Calculated properties

MACE-MPA-0 (machine-learned potential) predicts that B1 tantalum carbide (-1.6% equibiaxial strain in (001)) has a wavenumber of the lowest-lying optical phonon at the Brillouin zone centre (negative if imaginary) of 440.4 cm⁻¹. GGA-PBEsol predicts that chalcopyrite CdGeAs2 (I-42d) has a ΔHf of -0.05 eV atom⁻¹. When it is measured, the formation enthalpy is -64.8 kJ/mol. r²SCAN gives Sc3Ca2Se6 (C2/m, no. 12) a ΔHf of -2.10 eV atom⁻¹. vdW-DF-cx gives C6H9NO4S (P2_1/c, no. 14) a theoretical energy gap of 3.77 eV. r²SCAN predicts that FeCsF6 (R-3, no. 148) has a bulk elastic modulus of 17 GPa. GAM predicts that Al2NiCo2Ru (P3m1, no. 156) (remark: doubtful) has a cell volume per atom of 12.1 Å³ per atom. HSE06 gives AuGaSTe (Cc) a bulk elastic modulus of 22 GPa. rev-vdW-DF2 gives SiSb4Se7 (P-3m1, no. 164) a cell volume per atom of 26.0 Å³ per atom. GGA-PBEsol predicts that ordered W0.5Mo0.5Pt (P4/mmm, no. 123) has a ΔHf of -0.25 eV atom⁻¹. r²SCAN gives ordered Hf0.5Ti0.5PdNiAl (Pmn2_1, no. 31) (+2% equibiaxial strain in (001)) a lattice parameter a of 4.427 angstrom, a b-axis length of 8.888 angstrom, a c lattice constant of 5.964 angstrom, a crystallographic density Dx of 8.641 g/cm³, a mean nearest-neighbour distance of 2.611 angstrom and a distance from aluminum to the closest atom in its first coordination shell of 2.597 angstrom. GGA-PBEsol predicts that ordered Mg0.5Cd0.5S0.75Se0.25 (Cmm2, no. 35) has a lattice parameter a of 8.232 angstrom, a b-axis length of 8.250 angstrom, a c lattice constant of 5.760 angstrom, a crystallographic density Dx of 3.808 g/cm³ and a mean nearest-neighbour distance of 2.485 angstrom. r²SCAN gives Nb5Zr2 (I4/mmm, no. 139) a cell volume per atom of 19.5 Å³ per atom. WC gives Co2VGe (Fm-3m, no. 225) a net spin moment of 0.70 Bohr magnetons per atom. GGA-PBEsol predicts that zinc-blende CdTe (F-43m) has a bulk elastic modulus of 42 GPa. Experimentally, it has a bulk modulus of 42 GPa (zincblende). GGA-PBEsol gives MnLaSiN (P4/nmm, no. 129) (-2.4% strain applied along the [001] axis) a strain energy Es of 6.602 meV atom⁻¹ and a uniaxial stress (+ tensile, − compressive) of -5.791 GPa. r²SCAN gives Ba2SrAl2SnO9 (P-3m1) (+1.5% biaxial strain in the (0001) plane) (remark: doubtful: the average over energy may be far from the value at the Fermi level itself, and can even change the other way) an electronic DOS in a window of about ±0.4 eV centered on the Fermi energy of 0.689 states/eV per atom. GGA-PBEsol predicts that Ni3Fe7 (C2/m, no. 12) has an electronic DOS in a window of about ±0.2 eV centered on the Fermi energy of 1.202 states/eV per atom, a spin polarisation near the Fermi level of -7.11 % and a largest single-site spin moment (m_max) of 2.328 μ_B. AK13 gives RhRb3H6 (Fm-3m, no. 225) (under 3 GPa) a theoretical energy gap of 4.36 eV. HSE06 gives PtSi2 (Pnnm, no. 58) an electronic DOS in a window of about ±0.2 eV centered on the Fermi energy of 0.262 states/eV per atom, an isotropic shear modulus μ (Hill approximation) of 86.61 GPa, an E_VRH of 222.6 GPa, a ν (Hill average) of 0.285, a speed of sound (longitudinal, polycrystalline) of 5.710 km s⁻¹ and an isotropic aggregate VS of 3.132 km s⁻¹. PBEsol+DMFT gives VLi3Se4 (Imm2, no. 44) a largest long-lived d-shell local moment in the paramagnetic state of 0.524 μ_B and a maximum equal-time d-shell moment of 1.801 μ_B. GW (G0W0 from PBEsol) predicts that Sc3In (Pm-3m) has a theoretical energy gap of 0.00 eV. rev-vdW-DF2 predicts that scandium niobate (P-4m2, no. 115) has a theoretical minimum vertical band gap of 2.099 eV. As measured, ScNbO4 (monoclinic wolframite-type, P2/c) has a band gap of 4.8 eV (powder, UV-vis diffuse reflectance). r²SCAN predicts that MoZrSi (I4/mmm, no. 139) has a ΔHf of -0.68 eV atom⁻¹. r²SCAN predicts that Hf2TiSSe5 (P3m1) (+1.5% biaxial strain in the (0001) plane, other dimensions held) has a theoretical energy gap of 0.33 eV. HSE06 predicts that Ga4Al2SbPAs4 (Cm, no. 8) has a mean distance between the gallium site and the 4 closest atoms of 2.480 angstrom. r²SCAN gives Sc5C3N (P6_3mc, no. 186) a bulk elastic modulus of 125 GPa. r2SCAN-L gives Rh3Pu (Pm-3m, no. 221) a cell volume per atom of 16.0 Å³ per atom. As measured, it has a volume of 16.11 Å³/atom (diffraction). HSE06 predicts that ordered In0.75Ga0.25As0.75P0.25 (P4/mmm, no. 123) ((001) plane strained biaxially by +2.4%, remaining dimensions unchanged) has a theoretical energy gap of 0.00 eV. HSE06 predicts that iron antimonate (I4_1md, no. 109) (-2.4% equibiaxial strain in (001)) has a theoretical minimum vertical band gap of 3.352 eV, a strain energy Es of 14.55 meV atom⁻¹ and a mean biaxial stress (tension positive) of -9.122 GPa. LDA predicts that In2Sc3Y3N8 (P2/m, no. 10) has a theoretical minimum vertical band gap of 0.666 eV. HSE06 predicts that Fe6GaGe2 (P-62m) (remark: doubtful) has a ΔHf of 0.03 eV atom⁻¹. r²SCAN gives Y2Mn2Ga2B (C2/m) (+1% biaxial strain in the (100) plane) a cell volume per atom of 16.9 Å³ per atom.